With DFT (PBEsol), we obtain for Cd<sub>3</sub>SnSe<sub>4</sub> in I-42m, tetragonal (-2% uniaxial strain along [100]) a calculated minimum direct band gap of 1.477 eV.
With GW (G0W0 from r²SCAN), we obtain for ordered AgGaSe0.5S0.5Te in C2, #5 a calculated minimum direct band gap of 1.476 eV.
With N12-SX, we obtain for La<sub>4</sub>N<sub>2</sub>Te<sub>3</sub> in C2/c, monoclinic (on the lattice of La4N2Se3) a calculated minimum direct band gap of 1.646 eV.
Calculations on Ag<sub>2</sub>In<sub>2</sub>TeS<sub>3</sub> in C2, monoclinic (on the lattice of Ag2Ga2TeS3) with hybrid DFT (HSE06) yield a calculated minimum direct band gap of 1.510 eV.
Calculations on Na<sub>2</sub>Li<sub>2</sub>HfO<sub>4</sub> in C2/m, monoclinic with hybrid DFT (HSE06) yield a calculated minimum direct band gap of 4.921 eV.
With hybrid DFT (HSE06), we obtain for RaAuSeF in P4/nmm, tetragonal (-1.5% biaxial strain in the (110) plane) a calculated minimum direct band gap of 1.069 eV, an E(ε) − E(0) of 1.773 meV atom⁻¹ and an average in-plane stress (σ<sub>xx</sub> + σ<sub>yy</sub>)/2 (tensile > 0) of -0.807 GPa.
Calculations on ordered Mg<sub>0.5</sub>Zn<sub>0.5</sub>S in I-42d, tetragonal (+1% uniaxial strain along [110]) with hybrid DFT (HSE06) yield a calculated minimum direct band gap of 3.849 eV, an E(ε) − E(0) of 0.463 meV atom⁻¹ and a uniaxial tensile stress (negative in compression) of 0.695 GPa.
Experimentally, unstrained AlP (F-43m) has a smallest direct gap of 3.6 eV (298 K, at zone centre). Calculations on wurtzite AlP in P63mc (+2% biaxial strain in the (0001) plane) with DSH yield a calculated minimum direct band gap of 2.892 eV.
Experimentally, unstrained Cu2ZnSnSe4 (I-4) has a band gap of 1.0 eV. Calculations on kesterite-type Cu<sub>2</sub>ZnSnSe<sub>4</sub> (+1% biaxial strain in the (100) plane, other dimensions held) with hybrid DFT (HSE06) yield a calculated minimum direct band gap of 0.867 eV, an E(ε) − E(0) of 1.630 meV atom⁻¹ and an average in-plane stress (σ<sub>xx</sub> + σ<sub>yy</sub>)/2 (tensile > 0) of 1.255 GPa.
Calculations on In<sub>3</sub>GaAl<sub>2</sub>N<sub>6</sub> in P3m1, trigonal (-2.4% biaxial strain in the (0001) plane) with AM05 yield a calculated minimum direct band gap of 0.365 eV.
With hybrid DFT (HSE06), we obtain for AlB2P2Sb in P3m1 a calculated minimum direct band gap of 1.355 eV, a hole eff. mass (directional harmonic avg.) of 0.283 m_0, a shear modulus (VRH average) of 82.34 GPa, a modulus of elasticity (Hill average) of 198.2 GPa, an elastic stiffness constant C<sub>11</sub> of 222.6 GPa and an elastic stiffness constant C<sub>12</sub> of 51.32 GPa.
Calculations on CsZnScF<sub>6</sub> in P312, trigonal with SCAN+rVV10 yield a calculated minimum direct band gap of 6.147 eV.
Calculations on LaInOSe<sub>2</sub> in P4/nmm, tetragonal with DFT (PBEsol) yield a calculated minimum direct band gap of 0.786 eV.
With CAM-B3LYP, we obtain for InAl2P2N in I-4m2 a calculated minimum direct band gap of 4.026 eV.
Calculations on CsLiMgO2 in C2/m with vdW-DF-cx yield a calculated minimum direct band gap of 3.636 eV.
With hybrid DFT (HSE06), we obtain for InAlSe3 in Cc a calculated minimum direct band gap of 2.171 eV.
Calculations on Li2GaBS4 in I-4 (on the lattice of Li2ScBS4) with hybrid DFT (HSE06) yield a calculated minimum direct band gap of 4.503 eV.
Calculations on Ba<sub>2</sub>Y<sub>2</sub>Ag<sub>2</sub>SeS<sub>5</sub> in Cm, monoclinic with DFT (r2SCAN) yield a calculated minimum direct band gap of 1.408 eV.
Measurements on unstrained ZnP2 (P43212) find a smallest direct gap of 2.46 eV (at an unstated temperature). With DFT (PBEsol), we obtain for alpha-ZnP<sub>2</sub> (+4.5% shear strain between [001] and [100]) a calculated minimum direct band gap of 1.449 eV.
Calculations on Sr<sub>4</sub>O<sub>3</sub> in P-43m, cubic with TPSS yield a calculated minimum direct band gap of 0.748 eV.
Calculations on CsAcTeSe in R3m, rhombohedral with hybrid DFT (HSE06) yield a calculated minimum direct band gap of 3.073 eV.
Calculations on K<sub>3</sub>NaS<sub>4</sub>O<sub>10</sub> in Pm, monoclinic with DFT (r2SCAN) yield a calculated minimum direct band gap of 3.751 eV.
Calculations on BaSrScNbO<sub>6</sub> in Cm, monoclinic with HLE16 yield a calculated minimum direct band gap of 2.955 eV.
Calculations on ordered MgSe<sub>0.5</sub>Te<sub>0.5</sub> in P3m1, trigonal (at 1.5 GPa) with hybrid DFT (HSE06) yield a calculated minimum direct band gap of 2.719 eV.
Calculations on Ga<sub>4</sub>BSb<sub>5</sub> in Imm2, orthorhombic with DFT (r2SCAN) yield a calculated minimum direct band gap of 0.298 eV.
With r²SCAN+SOC, we obtain for In<sub>5</sub>AlAs<sub>6</sub> in P3m1, trigonal a calculated minimum direct band gap of 0.289 eV.
With hybrid DFT (HSE06), we obtain for Hg<sub>2</sub>Cd<sub>3</sub>S<sub>4</sub>Se in R3m, rhombohedral (+1% biaxial strain in the (0001) plane) a calculated minimum direct band gap of 0.767 eV, an E(ε) − E(0) of 1.576 meV atom⁻¹ and an average in-plane stress (σ<sub>xx</sub> + σ<sub>yy</sub>)/2 (tensile > 0) of 0.953 GPa.
Calculations on NaICl in P1, triclinic with hybrid DFT (HSE06) yield a calculated minimum direct band gap of 3.273 eV, a shear modulus (VRH average) of 3.61 GPa, a modulus of elasticity (Hill average) of 9.79 GPa, a Poisson's ratio (Voigt–Reuss–Hill average) of 0.356, a v<sub>L</sub> (polycrystal) of 2.314 km/s and a v<sub>t</sub> (polycrystal) of 1.095 km/s.
With hybrid DFT (HSE06), we obtain for RbBrF<sub>2</sub> in R-3m, rhombohedral (on the lattice of KBrF2) (remark: doubtful: a control may not isolate what it is meant to, or may not be quite as described) a calculated minimum direct band gap of 4.637 eV.
With DFT (PBEsol), we obtain for In2Al5As4P3 in R3m (-0.5% biaxial strain in the (0001) plane) a calculated minimum direct band gap of 1.099 eV.
Calculations on AgTaCl<sub>6</sub> in R-3, rhombohedral (at 1.5 GPa) with HISS yield a calculated minimum direct band gap of 3.732 eV.
With hybrid DFT (HSE06), we obtain for CuInSiS<sub>4</sub> in I-4, tetragonal (+1% biaxial strain in the (001) plane) a calculated minimum direct band gap of 2.808 eV.